{"compound": "Al₄NP₃", "space_group": "Amm2", "method": "DFT (LDA)", "cell volume per atom [Å3/atom]": 17.1}
{"compound": "Br₃KNa", "space_group": "R3̄c", "method": "DFT-PBE", "cell volume per atom [Å3/atom]": 33.5}
{"compound": "ordered Ta₁.₅Nb₀.₅O₅", "space_group": "Amm2", "system": "under biaxial strain of -1.6% in the (001) plane", "method": "DFT-PBEsol", "cell volume per atom [Å3/atom]": 16.9}
{"compound": "α-quartz O₂Si", "space_group": "P3₂21", "method": "MACE-MPA-0 (machine-learned potential)", "cell volume per atom [Å3/atom]": 13.4, "experiment": "volume 12.55 Å³/atom (diffraction)"}
{"compound": "Sr2ZrTiO6", "space_group": "P4/mmm", "system": "at 4 GPa", "method": "DFT-r2SCAN", "cell volume per atom [Å3/atom]": 12.9}
{"compound": "Bi₂LaLi₃", "space_group": "P3̄m1", "system": "under biaxial strain of -2% in the (0001) plane", "method": "r2SCAN+D3(BJ)-ATM", "cell volume per atom [Å3/atom]": 23.3, "experiment": "unstrained Bi2LaLi3 (P-3m1): volume 24.06 Å³/atom (200 K, diffraction)"}
{"compound": "B2 AlCo", "method": "PET-OMat-S (machine-learned potential)", "cell volume per atom [Å3/atom]": 11.6}
{"compound": "AlMoN₂", "space_group": "P3̄m1", "method": "PET-OMat-S (machine-learned potential)", "cell volume per atom [Å3/atom]": 9.3}
{"compound": "O₃PbZr", "space_group": "Amm2", "system": "under biaxial strain of -3% in the (100) plane", "method": "DFT-PBEsol", "cell volume per atom [Å3/atom]": 13.9, "experiment": "unstrained O3PbZr (Amm2): volume 14.36 Å³/atom (diffraction)"}
{"compound": "MgCd2ZnTe4", "space_group": "Pm", "system": "at 4.5 GPa", "method": "DFT-r2SCAN", "cell volume per atom [Å3/atom]": 30.3}
{"compound": "MnSnTa2O8", "space_group": "C2/m", "system": "spins alternating (110) planes", "method": "DFT-PBEsol", "cell volume per atom [Å3/atom]": 14.4}
{"compound": "Sc3LaN", "space_group": "Pm-3m", "method": "DFT (LDA)", "cell volume per atom [Å3/atom]": 18.7}
{"compound": "C₇Mo₆W", "space_group": "Cm", "system": "under biaxial strain of +2% in the (100) plane", "method": "DFT-PBE", "cell volume per atom [Å3/atom]": 10.7}
{"compound": "LaAlGe", "space_group": "I41md", "method": "PET-OMat-S (machine-learned potential)", "cell volume per atom [Å3/atom]": 23.7, "experiment": "volume 23.23 Å³/atom (diffraction)"}
{"compound": "MoPt", "space_group": "P4/mmm", "method": "EAM (force field)", "cell volume per atom [Å3/atom]": 15.8}
{"compound": "ordered PbZr₀.₅Ti₀.₅O₃", "space_group": "I4/m", "method": "MACE-MPA-0 (machine-learned potential)", "cell volume per atom [Å3/atom]": 13.6}
{"compound": "AsCa₂", "space_group": "I4/mmm", "method": "PET-MAD-S 1.6 (machine-learned potential)", "cell volume per atom [Å3/atom]": 27.1}
{"compound": "BiCl₆Rb₃", "space_group": "Fm3̄m", "method": "MACE-MPA-0+D3(BJ) (machine-learned potential)", "cell volume per atom [Å3/atom]": 37.8}
{"compound": "GeTa", "space_group": "F4̄3m", "method": "PET-OMAD-S (machine-learned potential)", "cell volume per atom [Å3/atom]": 24.1}
{"compound": "ordered PtPdGe₀.₅Si₁.₅", "space_group": "Pm", "system": "under 20 GPa", "method": "DFT-r2SCAN", "cell volume per atom [Å3/atom]": 13.9}
{"compound": "cubic BaO₃Ti", "system": "under biaxial strain of +3% in the (001) plane", "method": "DFT-PBE", "cell volume per atom [Å3/atom]": 13.6, "experiment": "unstrained BaO3Ti (Pm-3m): volume 12.89 Å³/atom (diffraction)"}
{"compound": "fcc Pd", "method": "DFT-r2SCAN", "cell volume per atom [Å3/atom]": 15.0, "experiment": "volume 14.75 Å³/atom (diffraction)"}
{"compound": "C₃Ge₅", "space_group": "P4̄3m", "method": "GFN1-xTB (tight binding)", "cell volume per atom [Å3/atom]": 15.3}
{"compound": "CrN₃Ta₂", "space_group": "P6̄2m", "method": "LAK", "cell volume per atom [Å3/atom]": 11.1}
{"compound": "MnP₂Ru", "space_group": "P2₁/m", "system": "under biaxial strain of -4.5% in the (100) plane", "method": "PET-MAD-S 1.6 (machine-learned potential)", "cell volume per atom [Å3/atom]": 11.4}
{"compound": "HORb", "space_group": "P2₁/m", "system": "under biaxial strain of +1.6% in the (001) plane", "method": "PET-OMAD-S (machine-learned potential)", "cell volume per atom [Å3/atom]": 16.7}
{"compound": "HfZrO4", "space_group": "P-4m2", "system": "-1.2% biaxial strain in the (001) plane", "method": "BLYP", "cell volume per atom [Å3/atom]": 11.6}
{"compound": "NaNbS₂", "space_group": "P6₃/mmc", "system": "under biaxial strain of +3% in the (101̄0) plane", "method": "revPBE", "cell volume per atom [Å3/atom]": 19.3, "experiment": "unstrained NaNbS2 (P63/mmc): volume 17.81 Å³/atom (diffraction)"}
{"compound": "Ni", "space_group": "Fm3̄m", "system": "uniaxially strained by -0.75% along [110]", "method": "RPBE", "cell volume per atom [Å3/atom]": 11.2, "experiment": "unstrained Ni (Fm-3m): volume 10.94 Å³/atom (293 K, diffraction)"}
{"compound": "Ba₃HfO₉Ti₂", "space_group": "Cmmm", "system": "uniaxially strained by -1% along [100]", "method": "MACE-MPA-0 (machine-learned potential)", "cell volume per atom [Å3/atom]": 13.6}
{"compound": "O₄TiW", "space_group": "Cmmm", "system": "uniaxially strained by -2% along [100]", "method": "DFT-PBE", "cell volume per atom [Å3/atom]": 11.0}
{"compound": "HfO₂", "space_group": "P4₂/nmc", "system": "under biaxial strain of -1% in the (001) plane", "method": "DFT-PBE", "cell volume per atom [Å3/atom]": 11.2, "experiment": "unstrained HfO2 (P21/c): volume 11.53 Å³/atom (diffraction)"}